Computed values

SrSi2 (R-3m, #166) by DFT (PBE) => formation energy from the elements -0.3 eV/atom; vs measured: SrSi2 (I41/amd): formation enthalpy -120.9 kJ/mol, or -0.4177 eV/atom (298 K, Knudsen effusion mass spectrometry and weight loss)
RuAlN2 (P-4m2) by optB88-vdW (remark: doubtful: it includes the strain energy of another functional's geometry) => formation energy from the elements -0.5 eV/atom
LaGa6 (Pm-3m, #221) by MS2 => formation energy from the elements 0.2 eV/atom
osbornite (TiN) by vdW-DF-C09 => formation energy from the elements -2.3 eV/atom; vs measured: formation enthalpy -338.1 kJ/mol (298 K)
L12 AuCu3 by DFT (PBE) => formation energy from the elements 0.0 eV/atom; vs measured: formation enthalpy -26.8 kJ/mol (L12)
CuAuSn (I4/mmm, #139) by DFT (PBEsol) => formation energy from the elements -0.1 eV/atom
MgSnO2 (R3m, #160) by revTPSS (remark: doubtful: it includes the strain energy of another functional's geometry) => formation energy from the elements -1.7 eV/atom
ordered Al0.5Sc0.25In0.25N (R-3m, #166) by PET-MAD-S 1.6 (machine-learned potential) => formation energy from the elements -1.2 eV/atom
RbNa5 (P-3m1) by MACE-MPA-0 (machine-learned potential) => formation energy from the elements 0.0 eV/atom
Li3Al2 (R-3m, #166) by DFT (PBE) => formation energy from the elements -0.2 eV/atom
TaGeC2 (R3m, #160) by DFT (PBEsol) => formation energy from the elements 0.4 eV/atom
Nb2ZrTiN4 (P4mm) by DFT (r2SCAN) => formation energy from the elements -1.5 eV/atom